First-principles data

| compound | space group | functional | calculated smallest same-k valence-to-conduction gap with SOC [eV] | observed |
|---|---|---|---|---|
| Li₄Ca₂ThAs₄ | Immm, orthorhombic | r²SCAN | 0.82 | - |
| Rb₂PbS₂ | P2₁/c, monoclinic | r2SCAN+rVV10 | 1.69 | - |
| Bi₄(P₂Se₆)₃ | P1̄, triclinic | r2SCAN+rVV10 | 1.32 | - |
| KTeOF₃ | P4₂/n, tetragonal | r²SCAN | 4.85 | - |
| ordered Sr₀.₅Ca₁.₅PbTe₃ | C2/m, monoclinic | r2SCAN+rVV10 | 1.84 | - |
| Ac₃Pa₂N₅S₂ | I4/mmm, tetragonal | r²SCAN | 0.73 | - |
| Tl₂Cu₂TiTe₄ | C222, orthorhombic | r2SCAN+rVV10 | 0.91 | - |
| C₈H₂₀F₄O₄Te | P2₁, monoclinic | r2SCAN+rVV10 | 4.65 | - |
| SnS | Cmcm, orthorhombic | r2SCAN+rVV10 | 1.29 | SnS (alpha-SnS, orthorhombic Pnma): smallest direct gap = 1.39 eV (single crystal, 27 K, spectroscopic ellipsometry) |
| C₅H₅AuClOP | Fdd2, orthorhombic | r2SCAN+rVV10 | 2.94 | - |
| SrPb2MgCl8 | P2/m | r2SCAN+rVV10 | 3.37 | - |
| LaTaS₄ | I4₁/amd, tetragonal | r2SCAN+rVV10 | 2.02 | - |
| CsTl₃In₂Cl₆ | C2/m, monoclinic | r2SCAN+rVV10 | 2.53 | - |
| BaPbHgCl₆ | P3̄1c, trigonal | r2SCAN+rVV10 | 3.26 | - |
| KBiCu2S3 | P-1 | r²SCAN | 0.65 | - |
| YAcF₆ | P4₂/m, tetragonal | r²SCAN | 7.77 | - |
| Pb₂SnSe₃ | Immm, orthorhombic | r2SCAN+rVV10 | 0.21 | Pb2SnSe3 (alloy, Fm-3m): band gap = 0.1 eV (film, doped, 2 K, infrared Landau-level magneto-spectroscopy) |
| CdSbP | C2, monoclinic | r2SCAN+rVV10 | 1.01 | - |
| C10H13BiI2O2 | C2/c | r2SCAN+rVV10 | 2.54 | - |
| Rb₂MgSnF₆ | Fm3̄m, cubic | r²SCAN | 4.74 | - |
| SrSn₂Se₃ | P3̄m1, trigonal | r2SCAN+rVV10 | 0.52 | - |
| ordered Rb₁.₅Na₀.₅AuAs | Pm, monoclinic | r2SCAN+rVV10 | 1.06 | - |
| Pb₂PtO₄ | Pbam, orthorhombic | r²SCAN | 0.85 | - |
| K₂AcIO₆ | Fm3̄m, cubic | r²SCAN | 3.46 | - |